Calculated properties

r2SCAN meta-GGA run on tetragonal UAsSe (P4/nmm) finished: net magnetic moment μ = 0.89 μB per atom; vs experimental value: saturation moment per atom 0.43 μB (4.2 K, spontaneous moment from easy-axis magnetisation)
vdW-DF-C09 run on trigonal Ru2Pt intermetallic (P-3m1), at 20 gigapascals finished: net magnetic moment μ = 0.34 μB per atom
DFT (PBEsol) run on tetragonal Zr4CrMn3 intermetallic (P4/mmm) (remark: doubtful) finished: net magnetic moment μ = 0.21 μB per atom
DFT (PBEsol) run on tetragonal TaFe6Ga intermetallic (P4/mmm), uniaxially strained by -3% along [001] finished: net magnetic moment μ = 1.41 μB per atom
HSE06 hybrid DFT run on orthorhombic Fe3CoNi8 intermetallic (Cmmm), biaxially strained by +1.5% in the (001) plane finished: net magnetic moment μ = 1.49 μB per atom
SOGGA11 run on tetragonal Sc4NiIn3 intermetallic (P4/mmm), ferromagnetically ordered finished: net magnetic moment μ = 0.09 μB per atom
BEEF-vdW run on orthorhombic MnCuCs2I5Cl (Fmm2), uud spin arrangement finished: net magnetic moment μ = 0.13 μB per atom
DFT (PBEsol) run on tetragonal MnRh2Ga intermetallic (I4/mmm), at the lattice parameters of VRh2Ga finished: net magnetic moment μ = 0.78 μB per atom